[r²SCAN] AlCd₂CuSe₄ (space group I4̄2m, No. 121): bulk elastic modulus = 60 GPa
[r²SCAN+rVV10] ZnCu₂GeTeS₃ (space group P1, No. 1): bulk elastic modulus = 76 GPa
[r²SCAN] Th2Zn17-type Fe₁₇Y₂: bulk elastic modulus = 136 GPa
[r²SCAN] yttrium hexaboride (space group Pm3̄m, No. 221): bulk elastic modulus = 180 GPa; vs measured: bulk modulus 165.9 GPa (cubic CaB6-type, 300 K, synchrotron X-ray diffraction in diamond anvil cell)